DFT results

Task: estimate the r2SCAN+rVV10 result for K2SnBr6 (space group P-4).
Answer: volume per atom 38.6 Å^3/atom

Task: estimate the GGA-PBE result for SbAsO3 (space group P2_1/c, No. 14).
Answer: volume per atom 20.9 Å^3/atom

Q: What does r2SCAN+rVV10 give for PdSCl2 (space group P-1, No. 2)?
A: The volume per atom is 22.2 Å^3/atom.

Q: What does r²SCAN give for BaSi2O5 (space group Pmn21)?
A: The volume per atom is 15.2 Å^3/atom.
As measured, BaSi2O5 (Pnma) has a volume of 15.05 Å³/atom (diffraction).

Q: What does r²SCAN give for PtMgEu (space group Pnma, No. 62)?
A: The volume per atom is 22.7 Å^3/atom.

Task: estimate the GGA-PBEsol result for SnMo6S8 (space group R-3).
Answer: volume per atom 17.9 Å^3/atom
Measurements on SnMo6S8 (R-3) find a volume of 18.54 Å³/atom (diffraction).

Task: estimate the r2SCAN+rVV10 result for Hg4O2BrF (space group Cc, No. 9).
Answer: volume per atom 19.9 Å^3/atom

Task: estimate the r²SCAN result for AlNiCoSi2 (space group P3m1, No. 156).
Answer: volume per atom 12.2 Å^3/atom

Q: What does HSE give for NaCuS (space group Pnma)?
A: The volume per atom is 16.2 Å^3/atom.

Q: What does r²SCAN give for BeMgBaF6 (space group F-43m, No. 216)?
A: The volume per atom is 12.4 Å^3/atom.

Task: estimate the r²SCAN result for Ca2FeC2N2 (space group C2/m, No. 12).
Answer: volume per atom 14.5 Å^3/atom

Task: estimate the r²SCAN result for GaNi2Li3Ge2 (space group R3m, No. 160).
Answer: volume per atom 12.3 Å^3/atom

Task: estimate the r²SCAN result for Pb5TlMg13 (space group P3m1, No. 156).
Answer: volume per atom 26.1 Å^3/atom

Task: estimate the r2SCAN+D4 result for Si2Te3I2 (space group P-1, No. 2).
Answer: volume per atom 38.2 Å^3/atom

Q: What does r2SCAN+U give for WFeO4 (space group Pc, No. 7)?
A: The volume per atom is 12.6 Å^3/atom.
As measured, WFeO4 (P2/c) has a volume of 11.25 Å³/atom (diffraction).

Task: estimate the r²SCAN result for Pt3RhHf3 (space group R-3, No. 148).
Answer: volume per atom 17.5 Å^3/atom